Simulation summary

Compound	Space group	System	Theory	Remark	Cell volume per atom [Å³/atom]	expt.
BaYF5	P4/mmm	-0.75% biaxial strain in the (001) plane	DFT (r2SCAN)	-	14.0	-
WAlO4	No. 65	-3% uniaxial strain along [001]	PET-OMat-S (machine-learned potential)	doubtful: it relaxed to a cell whose proportions differ from the given one's by over 8%	10.5	unstrained WAlO4 (C2/m): volume 9.78 Å³/atom (diffraction)
Hg2PbSSe2	No. 156	-	hybrid DFT (HSE06)	-	31.4	-
MnCuPt8	No. 83	-	DFT (PBEsol)	not the ground state	14.5	-
YNbSn	P4/nmm	-	rev-vdW-DF2	-	23.7	-
BaPdLiGa	No. 160	-	r²SCAN+SOC	-	24.5	-
NbTaRuC	No. 187	-	hybrid DFT (HSE06)	-	13.6	-
InAlN2	No. 156	at 5 GPa	PET-OMAD-S (machine-learned potential)	-	12.5	-
Cs2LiYI6	No. 225	-	DFT (PBEsol)	-	41.0	-
Mg3AuCu2	No. 164	-	PET-OMat-S (machine-learned potential)	-	16.4	-
K2Na2STe	No. 99	-	DFT (r2SCAN)	-	30.3	-
La4Ag3Zn	No. 123	at 2 GPa	rev-vdW-DF2	-	25.9	-
hexagonal InFeO3	-	at 9 GPa	DFT (PBEsol)	not the ground state; doubtful	10.7	InFeO3 (P63/mmc) at ambient pressure: volume 11.67 Å³/atom (296 K, diffraction)
Ga2SeI4	No. 139	-	DFT (r2SCAN)	-	37.7	-
SrAl2O4	No. 11	-	vdW-DF	-	11.8	SrAl2O4 (P21): volume 13.71 Å³/atom (diffraction)
fcc Au	-	+1.5% biaxial strain in the (111) plane	hybrid DFT (HSE06)	-	17.7	unstrained Au (Fm-3m): volume 16.88 Å³/atom (293 K, diffraction)
Rh	No. 194	+1% biaxial strain in the (0001) plane	r²SCAN+SOC	-	13.9	unstrained Rh (Fm-3m): volume 13.75 Å³/atom (diffraction)
AuSn2	Fm-3m	-	DFT (PBEsol)	-	24.8	AuSn2 (Pbca): volume 23.72 Å³/atom (diffraction)
La2CoNiSe6	No. 148	-	AM05	-	20.5	-
LiZn2GaPb	No. 119	-	AM05	-	21.1	-
Rh2PtNiAl4	No. 166	-	MACE-MPA-0 (machine-learned potential)	-	13.5	-
TiRu2P2	No. 139	-	DFT (LDA)	-	13.7	-
In2NP	P3m1	+0.75% biaxial strain in the (0001) plane	DFT (r2SCAN)	-	20.5	-
CaMnF6	No. 166	-	PET-OMat-S (machine-learned potential)	-	12.2	-
HfTaZn2	No. 123	-	DFT (PBEsol)	-	16.3	-
Pb4SSe2Te	R3m	-	DFT (r2SCAN)	-	30.0	-
InGa4AlP6	P3m1	-	DFT (r2SCAN)	-	21.2	-
TiAl2Si	No. 63	-	SCAN+rVV10	-	15.2	-
Ba2RuRhGe2	No. 115	-1% uniaxial strain along [100]	DFT (PBEsol)	-	25.5	-
trigonal Se	No. 152	-2% biaxial strain in the (0001) plane	DFT (LDA)	doubtful: it relaxed to a cell whose proportions differ from the given one's by over 8%	22.2	unstrained Se (P3121): volume 26.10 Å³/atom (diffraction)
Ti6PdPt	No. 200	+1.5% biaxial strain in the (110) plane	EAM (force field)	-	17.5	-
BaSr2Al2MoO9	No. 164	-	DFT (r2SCAN)	-	11.7	-